With WC, we obtain for LaScAl2O6 (P-3m1) a calculated VBM–CBM gap of 3.54 eV.
With HSE06@PBE, we obtain for rock-salt SrS (Fm3̄m) a calculated VBM–CBM gap of 3.56 eV. In experiments on it, the band gap is 4.1 eV.
With DFT (PBEsol), we obtain for Lu₂ZnS₄ (Fd3̄m) (remark: doubtful) a calculated VBM–CBM gap of 0.60 eV. In experiments on Lu2ZnS4 (olivine type, Pnma), the band gap is 3.7 eV.
With HSEsol, we obtain for laurite (RuS₂) a calculated VBM–CBM gap of 1.50 eV. As measured, RuS2 (Pa-3) has a band gap of 1.4 eV.
Calculations on MgSnTa₂O₈ (Amm2) (+1% biaxial strain in the (010) plane, other dimensions held) with DFT (PBE) yield a calculated VBM–CBM gap of 2.28 eV.
Calculations on a two-dimensional structure of ordered BiBr₀.₅I₀.₅Cl₂ (+1% biaxial strain in its plane) with HSE06@PBE yield a calculated VBM–CBM gap of 3.85 eV.
Calculations on KVSe₂ (C2/c) with DFT (PBEsol) yield a calculated VBM–CBM gap of 0.00 eV.
With SCAN, we obtain for InAu₃O₂ (Pmma) (+0.75% uniaxial strain along [001]) a calculated VBM–CBM gap of 0.00 eV.
Calculations on a sheet of W3Se5Te with PBE0@PBE yield a calculated VBM–CBM gap of 2.52 eV.
Calculations on HgBaBi (P6̄m2) with DFT-LDA yield a calculated VBM–CBM gap of 0.00 eV.
With HSE06@PBE, we obtain for YAl₃B₂N₆ (P3m1) a calculated VBM–CBM gap of 3.47 eV.
Calculations on a two-dimensional structure of SnSe₂ with hybrid DFT (HSE06) yield a calculated VBM–CBM gap of 1.51 eV.